First-principles data

DFT (PBEsol) gives Pb2ZrO2Se2 (I4/mmm) (+3% uniaxial strain along [110]) a calculated E$_{gap}$ of 1.01 eV. hybrid DFT (HSE06) gives YCu$_2$BiO$_2$Se$_2$ (Cmm2, No. 35) (external pressure of 15 GPa) a calculated E$_{gap}$ of 2.35 eV. DFT (PBEsol) gives V$_4$Mn (R-3m, No. 166) (constrained to the V$_4$W lattice) a calculated E$_{gap}$ of 0.00 eV. hybrid DFT (HSE06) gives Mo$_3$Re$_5$ (P4/mmm, No. 123) a calculated E$_{gap}$ of 0.00 eV. LDA (VWN)+SOC predicts that MgGa$_6$Al (P4/mmm, No. 123) has a calculated E$_{gap}$ of 0.00 eV. BLYP gives Pd9InSn2 (P4/mmm) a calculated E$_{gap}$ of 0.00 eV. HISS+SOC gives Pb6SSeTe4 (Cm, #8) a calculated E$_{gap}$ of 0.42 eV. HSE03 predicts that MnPtPd$_2$ (P4/mmm, No. 123) has a calculated E$_{gap}$ of 0.00 eV. HSEsol predicts that YScAl$_4$N$_6$ (Pm, No. 6) has a calculated E$_{gap}$ of 2.38 eV. DFT-LDA predicts that Al$_{2}$GaInCu$_{4}$S$_{8}$ (Amm2, No. 38) (-2% uniaxial strain along [100]) has a calculated E$_{gap}$ of 0.67 eV. hybrid DFT (HSE06) predicts that stannite Cu2CdSnS4 (I-42m) (+0.5% uniaxial strain along [100]) has a calculated E$_{gap}$ of 1.23 eV. In the lab, unstrained Cu2CdSnS4 (stannite, I-42m) shows a band gap of 1.29 eV (direct). AM05 predicts that chalcopyrite AgAlSe2 (I-42d) (-0.5% biaxial strain in the (001) plane) has a calculated E$_{gap}$ of 1.16 eV. Measurements on unstrained AgAlSe2 (I-42d) find a band gap of 2.55 eV. hybrid DFT (HSE06) predicts that BaAgN (C2/c, No. 15) (+2.4% [010] uniaxial strain, lateral dimensions fixed) has a calculated E$_{gap}$ of 1.26 eV. DD-RSH-CAM predicts that C$_{14}$H$_{20}$MnN$_2$O$_{10}$ (P-1, No. 2) has a calculated E$_{gap}$ of 6.54 eV. HLE17 predicts that YInCl$_6$ (C2, No. 5) has a calculated E$_{gap}$ of 4.18 eV. hybrid DFT (HSE06) gives Mg$_2$AlBiO$_6$ (R3, No. 146) ((0001) plane strained biaxially by -0.8%) a calculated E$_{gap}$ of 3.31 eV. SG4 predicts that CuAg$_6$Bi$_2$ (P-62m, No. 189) has a calculated E$_{gap}$ of 0.00 eV. DFT (r2SCAN) gives ZrAuSn (Pnma, No. 62) (constrained to the ZrCuSn lattice) a calculated E$_{gap}$ of 0.00 eV. QSGW gives COS (carbonyl sulfide) (R3m, No. 160) a calculated E$_{gap}$ of 9.45 eV. r²SCAN+rVV10 gives V$_7$Ru (I4/mmm, No. 139) (ε_[001] = -3%, uniaxial) a calculated E$_{gap}$ of 0.00 eV. hybrid DFT (HSE06) predicts that hexagonal close-packed aluminum (ε_[0001] = -1.6%, uniaxial) has a calculated E$_{gap}$ of 0.00 eV. When unstrained Al (phase not stated) is measured, the band gap is 0 eV (a metal, no gap). DFT (r2SCAN) gives Mo$_5$Co$_3$Ni$_2$ (Cm, No. 8) (external pressure of 10 GPa) a calculated E$_{gap}$ of 0.00 eV. r²SCAN50 predicts that Pb$_2$HgSSe$_2$ (Cmc2$_1$, No. 36) has a calculated E$_{gap}$ of 2.79 eV. PBEsol+DMFT gives FeCo$_3$ (Pmmn, No. 59) (external pressure of 7.5 GPa) a calculated E$_{gap}$ of 0.00 eV. DFT (PBEsol) predicts that Ag12Sn3Sb (Fmm2) has a calculated E$_{gap}$ of 0.00 eV. r²SCAN+D3(BJ) gives Mo$_3$S$_4$Se$_2$ (Cm, No. 8) (external pressure of 4 GPa) a calculated E$_{gap}$ of 0.72 eV. GLLB-SC gives orthorhombic calcium zirconate (ε_[010] = +1.6%, uniaxial) a calculated E$_{gap}$ of 7.25 eV. HSE06+D3(BJ) predicts that C$_2$H$_6$N$_{10}$S$_2$ (P-1, No. 2) (external pressure of 3 GPa) has a calculated E$_{gap}$ of 3.20 eV. PBEsol+DMFT predicts that MgCoO$_2$ (P4/mmm, No. 123) (remark: not the ground state) has a calculated E$_{gap}$ of 4.25 eV. GW (G0W0 from r²SCAN) predicts that Mg$_2$Cd$_8$S$_6$TeSe$_3$ (Pm, No. 6) (external pressure of 4 GPa) has a calculated E$_{gap}$ of 2.17 eV. hybrid DFT (HSE06) predicts that Sc$_2$SSe$_2$ (I4$_1$md, No. 109) (external pressure of 2 GPa) has a calculated E$_{gap}$ of 2.99 eV. SCAN predicts that La$_2$Li$_3$AlGe$_4$ (P-4m2, No. 115) has a calculated E$_{gap}$ of 0.00 eV.